{"compound": "rhombohedral Ga5P2As3", "space_group": "R3m", "method": "PBE", "hole mass (harmonic mean over directions) [m_e]": 0.102}
{"compound": "Sc2InGaO6", "space_group": "R3", "method": "LDA", "remark": "doubtful", "hole mass (harmonic mean over directions) [m_e]": 2.101}
{"compound": "In2AlN3", "space_group": "P3m1", "system": "+1% biaxial strain in the (0001) plane", "method": "PBE", "hole mass (harmonic mean over directions) [m_e]": 0.209, "energy relative to the unstrained cell [meV/atom]": 2.056, "mean in-plane stress, positive in tension [GPa]": 2.628}
{"compound": "monoclinic Sb4S3Se3", "space_group": "P2_1/m", "system": "under biaxial strain of -1% in the (001) plane", "method": "r2SCAN+D3(BJ)", "hole mass (harmonic mean over directions) [m_e]": 0.724, "energy relative to the unstrained cell [meV/atom]": 1.387, "mean in-plane stress, positive in tension [GPa]": -0.818}
{"compound": "rhombohedral BaMnO3", "space_group": "R3m", "system": "under biaxial strain of +4.5% in the (0001) plane", "method": "PBEsol", "remark": "doubtful", "hole mass (harmonic mean over directions) [m_e]": 3.582}
{"compound": "monoclinic Ge4SSeTe2", "space_group": "Pm", "method": "PBE", "remark": "doubtful: the gap is so narrow that the bands may be inverted", "hole mass (harmonic mean over directions) [m_e]": 0.195}
{"compound": "tetragonal SI2", "space_group": "P4_2/mnm", "system": "using the SeI2 cell parameters", "method": "rev-vdW-DF2", "hole mass (harmonic mean over directions) [m_e]": 1.655, "shear modulus (Hill average) [GPa]": 3.55, "Young's modulus (Hill average) [GPa]": 9.09, "elastic constant C11 [GPa]": 6.81, "elastic constant C12 [GPa]": 5.34}
{"compound": "orthorhombic SiO2", "space_group": "C222_1", "system": "under biaxial strain of -3% in the (100) plane", "method": "PBEsol", "remark": "doubtful", "hole mass (harmonic mean over directions) [m_e]": 2.489}
{"compound": "cubic TlCaBr3", "space_group": "Pm-3m", "system": "using the CsCaBr3 cell parameters", "method": "LDA", "hole mass (harmonic mean over directions) [m_e]": 1.474}
{"compound": "orthorhombic ZnSiN2", "space_group": "Pna21", "system": "at 5 GPa", "method": "PBEsol", "remark": "doubtful", "hole mass (harmonic mean over directions) [m_e]": 1.196}
{"compound": "cubic CdZnAl4O8", "space_group": "F-43m", "system": "under an applied pressure of 20 GPa", "method": "PBEsol", "remark": "doubtful", "hole mass (harmonic mean over directions) [m_e]": 0.921}
{"compound": "rhombohedral Zn2SnGeO6", "space_group": "R3", "system": "under biaxial strain of +1.5% in the (0001) plane", "method": "PBE", "hole mass (harmonic mean over directions) [m_e]": 3.487, "energy relative to the unstrained cell [meV/atom]": 5.503, "mean in-plane stress, positive in tension [GPa]": 5.356}
{"compound": "Sn2AsF", "space_group": "Pmn21", "method": "rev-vdW-DF2", "remark": "doubtful", "hole mass (harmonic mean over directions) [m_e]": 0.509}
{"compound": "beta-BiI", "space_group": "C2/m", "system": "(001) in-plane biaxial strain of +4.5%, no out-of-plane cell relaxation", "method": "PBE+D3(BJ)", "remark": "doubtful", "hole mass (harmonic mean over directions) [m_e]": 0.690}
{"compound": "rhombohedral Li2MgSi2O6", "space_group": "R-3", "method": "LDA", "hole mass (harmonic mean over directions) [m_e]": 2.646}
{"compound": "rhombohedral NaBiPI", "space_group": "R3m", "method": "LDA", "hole mass (harmonic mean over directions) [m_e]": 0.424}
{"compound": "scheelite SrWO4", "method": "optB88-vdW", "remark": "doubtful", "hole mass (harmonic mean over directions) [m_e]": 2.446}
{"compound": "orthorhombic AsNbO4", "space_group": "Pnna", "method": "PBEsol", "remark": "doubtful", "hole mass (harmonic mean over directions) [m_e]": 3.422}
{"compound": "tetragonal BaSrHfSnO6", "space_group": "P4/n", "method": "LAK", "remark": "doubtful", "hole mass (harmonic mean over directions) [m_e]": 1.463}
{"compound": "monoclinic Sn2SSe3", "space_group": "C2/m", "system": "under biaxial strain of +2% in the (100) plane", "method": "r2SCAN+rVV10", "remark": "doubtful", "hole mass (harmonic mean over directions) [m_e]": 0.576}
{"compound": "ZB GaAs", "expt.": "hole mass 0.47 m_e", "method": "PBE+D4", "hole mass (harmonic mean over directions) [m_e]": 0.059}
{"compound": "calcite-type ScBO3", "space_group": "R-3c", "method": "PBEsol", "hole mass (harmonic mean over directions) [m_e]": 1.638}
{"compound": "rhombohedral CaBi2SnO6", "space_group": "R-3", "system": "under biaxial strain of +1.5% in the (0001) plane", "method": "PBE+D3(BJ)", "remark": "doubtful", "hole mass (harmonic mean over directions) [m_e]": 2.381}
{"compound": "half-Heusler TiPtGe", "space_group": "F-43m", "system": "under biaxial strain of -0.8% in the (001) plane", "method": "PBE+SOC", "hole mass (harmonic mean over directions) [m_e]": 0.682}
{"compound": "trigonal SnSSe", "space_group": "P3m1", "system": "under biaxial strain of +0.8% in the (0001) plane", "method": "PBEsol+D3", "hole mass (harmonic mean over directions) [m_e]": 0.691}
{"compound": "monoclinic Si8CGe7", "space_group": "C2", "method": "r2SCAN", "hole mass (harmonic mean over directions) [m_e]": 0.222}
{"compound": "orthorhombic Li5PS4Cl2", "space_group": "Amm2", "system": "under biaxial strain of -0.5% in the (001) plane", "method": "PBE", "hole mass (harmonic mean over directions) [m_e]": 1.412, "energy relative to the unstrained cell [meV/atom]": 0.187, "mean in-plane stress, positive in tension [GPa]": -0.341}
{"compound": "Mo4S3Te5", "space_group": "Cm", "system": "-2.4% uniaxial strain along [010]", "method": "rVV10", "hole mass (harmonic mean over directions) [m_e]": 1.403, "energy relative to the unstrained cell [meV/atom]": 6.058, "uniaxial stress, positive in tension [GPa]": -3.466}
{"compound": "cubic Cu2O", "space_group": "Pn-3m", "system": "(110) in-plane biaxial strain of +2.4%, no out-of-plane cell relaxation", "expt.": "unstrained Cu2O (cuprite, Pn-3m): hole mass 0.7 m_e (single crystal, 1.2 K, magneto-absorption up to 32 T with exciton level fit)", "method": "PBEsol", "hole mass (harmonic mean over directions) [m_e]": 0.412, "mean in-plane stress, positive in tension [GPa]": 5.679}
{"compound": "trigonal HgMgS2", "space_group": "P3m1", "method": "r2SCAN", "hole mass (harmonic mean over directions) [m_e]": 0.355}
{"compound": "hexagonal Ba3ReH7", "space_group": "P6_3/mmc", "method": "PBEsol", "hole mass (harmonic mean over directions) [m_e]": 1.865}
{"compound": "monoclinic WMoS2Se2", "space_group": "Pm", "system": "under biaxial strain of +3% in the (001) plane", "method": "LDA", "hole mass (harmonic mean over directions) [m_e]": 0.683}